Computed values

formula; space group; system; method; calculated band-gap energy [eV]; experiment
InGaS3; Cmc21; -; G0W0 with spin-orbit coupling; 3.03; InGaS3 (P61): band gap = 2.73 eV (imaging spectroscopic ellipsometry)
PbI2 (lead diiodide); Fd-3m; -; HSE06; 3.37; PbI2 (hexagonal, P-3m1): band gap = 2.32 eV (298 K)
PbCN2; P21/m; -; HSE06; 1.98; -
CaCu2Al3; P6/mmm; -; r²SCAN+rVV10; 0.00; -
ZnTe (zinc telluride); F-43m; start: r²SCAN; GW (G0W0@r²SCAN); 2.65; band gap = 2.26 eV (298 K)
Ca2HfP2Br2; R-3m; -; HSE06; 0.54; -
Hg2GeO4; Fddd; -; HSE06; 2.48; -
TiFeRu2; Fm-3m; -; r2SCAN; 0.00; -
K2Na2BaSb2; R-3m; -; HSE06; 1.43; -
TiMoO2(PO4)2; C2/c; -; DD-r²SCANH with spin-orbit coupling; 4.00; -
TaNbO4Cl2; P2_1/m; -; HSE06; 3.19; -
PdAlSi; F-43m; -; PBEsol; 0.00; -
KIrPbH6; F-43m; -; G0W0 with spin-orbit coupling; 3.16; -
WBe2; Fd-3m; -; r2SCAN; 0.00; -
WC-type ZrS; P-6m2; -; r2SCAN; 0.00; ZrS (NaCl type, Fm-3m): band gap = 0 eV (a metal, no gap)
Y2HgS4; Fd-3m; -; HSE06; 1.25; -
VO2F (vanadium dioxide fluoride); Cc; -; HSE06; 2.92; -
Cs3(PF6)2Br; R-3c; -; r²SCAN+rVV10; 4.91; -
YAgS2; P-3m1; -; DD-r²SCANH with spin-orbit coupling; 2.51; -
SrMg5As4; P2/m; -; HSE06; 1.83; -
Ti2O3S; C2/m; -; HSE06; 1.50; -
Be3AlN3; R3m; -; r2SCAN; 4.70; -
CuAuCl4; C2/c; -; optB86b-vdW; 0.57; -
CsCd(NO2)3 (caesium cadmium nitrite); R3; -; GW (G0W0@r²SCAN); 5.67; -